DFT results

[DFT-PBEsol] Zr3GeO8 (P-43m): G_Hill = 97.25 GPa, Young's modulus (Voigt–Reuss–Hill average) = 256.2 GPa, isotropic Poisson ratio (VRH) = 0.317, isotropic aggregate VP = 7.705 km/s, polycrystalline transverse sound velocity = 3.987 km/s
[vdW-DF-cx] SnSiO4 (C2), (100) plane strained biaxially by +3%, remaining dimensions unchanged: direction-averaged hole mass mh (harmonic mean) = 1.675 m₀
[PBE+D3(BJ)] MoWS2Se2 (P-6m2), -0.5% [1-100] uniaxial strain: volume = 18.4 Å³ per atom
[rSCAN] magnesium cadmium gallium oxide MgCdGa4O8 (F-43m): computed bandgap = 2.68 eV
[DFT-PBE] PbAu2PSb (Amm2), (001)-plane biaxial strain: +4.5%: D(E) averaged from about 0.2 eV below to about 0.2 eV above EF = 0.480 states/eV per atom, strain energy Es = 26.81 meV atom⁻¹, average in-plane stress (tensile positive) = 3.023 GPa
[CHGNet 0.3.0 (machine-learned potential)] lithium hafnium tungsten oxide Li2HfWO6 (C2), -0.8% [001] uniaxial strain: strain energy Es = 0.173 meV atom⁻¹, applied uniaxial stress (σ > 0 for tension) = -0.562 GPa
[AM05] fluorite-type cobalt disilicide (Fm-3m): volume = 12.5 Å³ per atom; vs experimental value: volume = 12.87 Å³/atom (diffraction)
[DFT-PBEsol] YAl3N4 (Pmmm): theoretical density = 4.676 g/cm³, ⟨dNN⟩ = 2.073 Å, length of lattice vector a = 2.995 Å, unit cell dimension b = 4.430 Å, c-axis lattice parameter = 6.045 Å, ⟨d⟩ from the Al site to its 6 NNs = 2.128 Å